First-principles data

| Crystal | Space group | System | Functional | Remark | Result | measured |
|---|---|---|---|---|---|---|
| CaSrTi2O6 | Pmm2, orthorhombic | -1% biaxial strain in the (001) plane | DFT (r2SCAN) | - | electron effective mass m* 0.65 m_0 | - |
| zinc-blende ScN | F-43m, cubic | - | DFT-PBEsol | - | theoretical minimum direct band gap 2.358 eV | ScN (rock-salt, Fm-3m): smallest direct gap = 2.1 eV |
| Na3PS4 | P-421c | at 6 GPa | AM05 | - | theoretical E_gap 1.83 eV | Na3PS4 (P-421c) at ambient pressure: band gap = 4.05 eV (powder, UV-vis diffuse reflectance) |
| MnCoB8 | P2/m, monoclinic | - | vdW-DF-cx | doubtful: it includes the strain energy of another functional's geometry | enthalpy of formation -0.23 eV atom⁻¹ | - |